First-principles data

1. Rb2Ni2CoS4 (space group Fmmm): DFT-r2SCAN atomic volume 22.4 Å3/atom
2. Sr2Pd3Zn6 (space group P-62m): DFT-r2SCAN atomic volume 19.6 Å3/atom
3. CaLa2Mg9 (space group R-3m): DFT-r2SCAN atomic volume 27.6 Å3/atom
4. Ni3PdGa3Al (space group R3): DFT-r2SCAN atomic volume 12.8 Å3/atom
5. Dy-123 (Ba2DyCu3O7): DFT-r2SCAN atomic volume 13.2 Å3/atom
6. Li3LaU2Se6 (space group C2/m): DFT-r2SCAN atomic volume 25.2 Å3/atom
7. Lu5Ni19B6 (space group P6/mmm): DFT-r2SCAN atomic volume 11.6 Å3/atom; vs measured: volume 12.10 Å³/atom (diffraction)
8. NiRh2F11 (space group Iba2): r2SCAN+U+rVV10 atomic volume 13.5 Å3/atom
9. Li2SrBe4O6 (space group P4/ncc): DFT-r2SCAN atomic volume 8.7 Å3/atom
10. Rb3Ac3PuO8 (space group R-3m): DFT-r2SCAN atomic volume 21.9 Å3/atom
11. Pd5Te (space group C2/m): DFT-r2SCAN atomic volume 16.1 Å3/atom
12. Ca2Pd4Zn3 (space group Cmce): DFT-r2SCAN atomic volume 17.7 Å3/atom
13. PdPtAu2 (space group P4/mmm): DFT-r2SCAN atomic volume 16.2 Å3/atom
14. K3Ag3ZnF8 (space group R-3m): DFT-r2SCAN atomic volume 17.0 Å3/atom
15. La3Te4Br (space group Pnma): r2SCAN+rVV10 atomic volume 32.3 Å3/atom
16. SrAlGe3 (space group I4mm): DFT-r2SCAN atomic volume 22.1 Å3/atom
17. CsNiPS4 (space group I4/mcm): r2SCAN+rVV10 atomic volume 30.0 Å3/atom
18. SrPt2In (space group R-3m): DFT-r2SCAN atomic volume 24.1 Å3/atom
19. SrMgZn11 (space group C2/m): DFT-r2SCAN atomic volume 16.5 Å3/atom
20. Sr4ZnAl (space group P4/mmm): DFT-r2SCAN atomic volume 38.2 Å3/atom
21. Tc2O3Br4 (space group C2/m): r2SCAN+rVV10 atomic volume 22.2 Å3/atom
22. Cs2NiH4F10 (space group P21/c): r2SCAN+U atomic volume 14.2 Å3/atom
23. Ba5In5Si (space group P-6m2): DFT-r2SCAN atomic volume 35.4 Å3/atom
24. YMnCo3B (space group P6/mmm): DFT-r2SCAN atomic volume 12.9 Å3/atom
25. NiCo2AsO6 (space group R3): r2SCAN+U atomic volume 9.5 Å3/atom
26. Sr2Sc2Sn2O (space group I4/mmm): DFT-r2SCAN atomic volume 25.3 Å3/atom
27. ordered AgTe0.2Se0.8 (space group P-1): DFT-r2SCAN atomic volume 23.7 Å3/atom
28. Al2CrS4 (space group I-4): DFT-r2SCAN atomic volume 21.9 Å3/atom
29. CuMnTe3 (space group P-1): DFT-r2SCAN atomic volume 25.0 Å3/atom
30. Ba2ZnSi (space group P21/m): DFT-r2SCAN atomic volume 34.2 Å3/atom
31. C20H36NiS8 (space group P-1): r2SCAN+rVV10 atomic volume 10.2 Å3/atom
32. U2Np3TaN6 (space group C2/m): DFT-r2SCAN atomic volume 13.9 Å3/atom